| formula | space group | system | method | remark | result | lab value |
|---|---|---|---|---|---|---|
| Li5CuSi3O9 | P2_1 | - | r²SCAN | - | bulk modulus 77 GPa | - |
| Y2Mn3Al9 | Cmcm | - | r²SCAN | - | maximum local moment m_max 3.02 Bohr magnetons; μ_0M_s 0.38 T; magnitude of the spin polarisation of the Fermi-level density of states 79 %; energy by which FM order is favored over the best competing order 36 meV per magnetic atom | - |
| Ba2TaAs3 | Pnma | temperature: 300, carriers: electrons, doping: 19 | r²SCAN | - | AMSET electron mobility along the second-best axis at room temperature 32 cm² V⁻¹ s⁻¹; ratio of POP to total scattering rate for electrons in the pristine crystal at room temperature 97 %; polar optical phonon scattering rate of electrons in the pure crystal at room temperature 72.7 per ps; AMSET carrier mobility at an n-type doping level of 10¹⁹ cm⁻³ and T = 300 K 56 cm² V⁻¹ s⁻¹; n-type electrical conductivity from AMSET at a carrier density of 10¹⁹ cm⁻³ and T = 300 K 90 S/cm; peak n-type thermoelectric power factor S²σ at room temperature along the most favorable axis, from AMSET 42.7 μW/(cm K²) | - |
| MnGeSb2 | I-42d | (110) surface | r2SCAN+rVV10 | - | E_vac − EF 4.78 eV | - |
| Sr4PtBO3N | P4/nmm | - | r2SCAN+rVV10 | - | atomic volume 16.2 Å³ per atom | - |
| (11-20)-oriented Li2Rh3Sn surface | P-3m1 | - | r2SCAN+rVV10 | - | E_vac − EF 4.24 eV | - |
| DyTiFe11 | Imm2 | - | r²SCAN | 4f moments left out | net magnetization 1.96 μB per atom | DyTiFe11 (ThMn12 type, I4/mmm): saturation moment per atom = 0.746 μB (4.2 K) |
| Ti8C2N5 | Immm | - | GGA-PBEsol | - | ΔEf -1.61 eV/atom | - |
| KSbF6 | Ia-3 | - | HSE | - | calculated band-gap energy 7.79 eV | - |
| Ti2MoTc2 | R-3m | - | r²SCAN | - | net magnetization 0.00 μB per atom | - |
| BiVO4 | P-43m | - | r²SCAN | - | crystal density 5.24 g cm⁻³; cohesive energy per atom 5.05 eV/atom | BiVO4 (pucherite, Pbcn): density = 6.57 g/cm³ |
| MgCr2N3 | P-3m1 | - | r²SCAN | - | rigidity modulus 163 GPa; Young modulus 397 GPa | - |
| Al7IrW12O48 | P1 | - | r²SCAN | - | crystal density 5.27 g cm⁻³; decomposition energy ΔEd (compound minus competing phases) 93 meV/atom; cohesive energy per atom 6.31 eV/atom | - |
| (001)-oriented Ba2Pt2AgZn surface | P-4m2 | - | r²SCAN | - | E_vac − EF 1.91 eV | - |
| CaY2ZnAl2Hf2O12 | I-42d | - | HSEsol | - | ΔEf -3.40 eV/atom | - |
| ZnGaAl2SiN5 | P2_1 | - | HSE | - | calculated band-gap energy 4.61 eV | - |
| NaGe2SiP3 | Pmc2_1 | - | r²SCAN | - | calculated band-gap energy 1.73 eV | - |
| BaPt5Si | P4/mmm | - | r²SCAN | - | crystal density 15.04 g cm⁻³; decomposition energy ΔEd (compound minus competing phases) 334 meV/atom; cohesive energy per atom 5.42 eV/atom; density of states at the Fermi energy 0.36 per eV per atom | - |
| (110)-oriented Ta4MoFe surface | P4/mmm | - | r²SCAN | - | specific surface energy 2.79 J/m² | - |
| α-CuAlCl4 | - | - | HSE | - | calculated minimum direct energy gap 4.70 eV | optical gap = 4.39 eV (powder, diffuse reflectance) |
| Ag3SiO4 | R3c | - | r²SCAN | - | crystal density 6.59 g cm⁻³; decomposition energy ΔEd (compound minus competing phases) 33 meV/atom; cohesive energy per atom 4.28 eV/atom; density of states at the Fermi energy 0.30 per eV per atom | - |
| BeSi4O9 | C2 | - | HSE | - | atomic volume 12.1 Å³ per atom | - |
| Gd16ScAl15O47 | P1 | - | r²SCAN | - | maximum local moment m_max 6.89 Bohr magnetons; μ_0M_s 0.00 T; energy by which FM order is favored over the best competing order -3 meV per magnetic atom | - |
| (131)-oriented BaSrGe3 surface | Cmcm | - | r²SCAN | - | E_vac − EF 3.20 eV | - |